Computed values

* Pd3PtGeSi3 [Pm]: PET-OMat-S (machine-learned potential) average volume per atom 15.6 Å³/atom
* tetragonal Hf2CN [P4/mmm, #123]: PET-MAD-S 1.6 (machine-learned potential) average volume per atom 12.1 Å³/atom
* tetragonal Co2GaAl [P4/mmm, #123]: DFT (PBE) average volume per atom 11.9 Å³/atom
* zinc-blende SnC [F-43m]: PET-MAD-S 1.6 (machine-learned potential) average volume per atom 16.1 Å³/atom
* trigonal CdZnO2 [P3m1, #156]: DFT (PBEsol) average volume per atom 13.9 Å³/atom
* CrNi2S4 [Fd-3m]: DFT (PBEsol) average volume per atom 14.7 Å³/atom
* orthorhombic W2Mo [Fmmm, #69]: r2SCAN meta-GGA average volume per atom 15.9 Å³/atom
* monoclinic Ge2BiSb3Te8 [Cm, #8]: PET-OMat-S (machine-learned potential) average volume per atom 34.6 Å³/atom
* rock-salt InP [Fm-3m, #225]: DFT (PBE) average volume per atom 21.2 Å³/atom [experiment: InP (F-43m): volume = 25.41 Å³/atom (diffraction)]
* Sr2HfZrO6 [P4/mcc]: r2SCAN meta-GGA average volume per atom 13.8 Å³/atom
* tetragonal Cu3NiZn4 [I4/mmm, #139]: DFT-LDA average volume per atom 11.5 Å³/atom
* orthorhombic HfMoAs2 [Imm2, #44]: DFT (PBEsol) average volume per atom 17.3 Å³/atom
* hexagonal InScO3 [P63/mmc, #194]: MACE-MPA-0+D3(BJ) (machine-learned potential) average volume per atom 12.9 Å³/atom
* NbAs [I41md]: DFT (PBE) average volume per atom 17.7 Å³/atom [experiment: volume = 17.39 Å³/atom (diffraction)]
* rhombohedral BiInAsSb [R3m, #160]: PET-OMat-S (machine-learned potential) average volume per atom 28.4 Å³/atom
* CsAsO2 [Pbcm]: MACE-MPA-0+D3(BJ) (machine-learned potential) average volume per atom 22.9 Å³/atom